Calculated properties

Calculations on Y3CuZn2 [P4/mmm] with r²SCAN yield a resistivity ρ at 300 K of 50.7 uOhm cm.

Calculations on intermetallic Ti2NbCu [Fm-3m] with PBEsol yield a resistivity ρ at 300 K of 37.9 uOhm cm.

Calculations on intermetallic W5Ru [Cmmm] with r²SCAN yield a resistivity ρ at 300 K of 20.5 uOhm cm.

With r²SCAN, we obtain for PdNiAgIn2 [P3m1] (at 4 GPa) a resistivity ρ at 300 K of 10.0 uOhm cm.

With PBEsol, we obtain for WIr7 [Fm-3m] a resistivity ρ at 300 K of 6.9 uOhm cm.

With r²SCAN, we obtain for beta-Ti3Au [Pm-3n] a resistivity ρ at 300 K of 43.4 uOhm cm.

With r²SCAN, we obtain for full-Heusler LuPd2Sn (strained +2.25% in shear between [001] and [110]) a resistivity ρ at 300 K of 42.9 uOhm cm. Experiment gives unstrained LuPd2Sn (Fm-3m) a resistivity of 64.4 μΩ cm (polycrystal, 300 K, ac van der Pauw four-probe).

Calculations on SrCu2Ga3 [P6/mmm] (on the lattice of SrPd2Ga3) with r²SCAN yield a resistivity ρ at 300 K of 14.7 uOhm cm.

With r²SCAN, we obtain for Ti3C2Ga [P63/mmc] a resistivity ρ at 300 K of 18.6 uOhm cm.

Calculations on HfTaN (hafnium tantalum nitride) [P3m1] (lattice fixed to that of HfZrN) with PBEsol yield a resistivity ρ at 300 K of 34.2 uOhm cm.

Calculations on intermetallic PdIn [Pm-3m] with r²SCAN yield a resistivity ρ at 300 K of 10.3 uOhm cm.

With PBEsol, we obtain for intermetallic RuAl5 [I4/mcm] (lattice fixed to that of CoAl5) a resistivity ρ at 300 K of 32.3 uOhm cm.

With PBEsol, we obtain for TiNbSnC [P-3m1] a resistivity ρ at 300 K of 19.2 uOhm cm.

With PBEsol, we obtain for TaInS2 (tantalum indium sulfide) [P-6m2] (+2.4% strain applied along the [0001] axis) (remark: doubtful: two programs disagree under PBEsol) a resistivity ρ at 300 K of 36.1 uOhm cm.

With PBEsol, we obtain for intermetallic MgTaPt2 [Pmm2] a resistivity ρ at 300 K of 21.7 uOhm cm.

Calculations on TiNbP2 (titanium niobium phosphide) [R3m] (lattice fixed to that of ScNbP2) with PBEsol yield a resistivity ρ at 300 K of 48.3 uOhm cm.